| Compound | Symmetry | System | Functional | Remark | Cell volume per atom [A^3/atom] | lab value |
|---|---|---|---|---|---|---|
| ordered In0.5Al0.5As0.5Sb0.5 | #25 | biaxially strained by +1.5% in the (100) plane | PET-OMAD-S (machine-learned potential) | - | 29 | - |
| Hf (hafnium) | #225 | - | AM05 | - | 22 | Hf (P63/mmc): volume 22.38 Å³/atom (diffraction) |
| CsCl-type MgTm | - | - | PET-OMat-S (machine-learned potential) | - | 26 | volume 26.24 Å³/atom (diffraction) |
| ordered MoS1.5Se0.5 | #8 | - | GFN1-xTB (tight binding) | doubtful: it relaxed to a cell whose proportions differ from the given one's by over 8% | 18 | - |
| monoclinic ZrO2 | P21/c | -0.75% biaxial strain in the (001) plane | MACE-MPA-0 (machine-learned potential) | - | 12 | unstrained ZrO2 (P21/c): volume 11.88 Å³/atom (diffraction) |
| CuInO2 (copper indium oxide) | #99 | at p = 4 GPa | PBE | - | 12 | CuInO2 (R-3m) at ambient pressure: volume 13.60 Å³/atom (diffraction) |
| Li2NbOsO6 | R3 | - | LDA | - | 10 | - |
| ordered Zr0.5Ti0.5S2 | #164 | - | MACE-MPA-0+D3(BJ) (machine-learned potential) | - | 21 | - |
| Cs2Au4CdS4 (cesium gold cadmium sulfide) | #72 | - | PBE | - | 29 | - |
| YSc2InN4 (yttrium scandium indium nitride) | #119 | -0.8% [110] uniaxial strain | PBEsol | - | 12 | - |
| CdZn2S2Se | I-4m2 | +1% uniaxial strain along [100] | PBEsol | - | 22 | - |
| ordered Hf0.25Zr0.5Ti0.25O2 | #12 | - | MACE-MPA-0 (machine-learned potential) | - | 13 | - |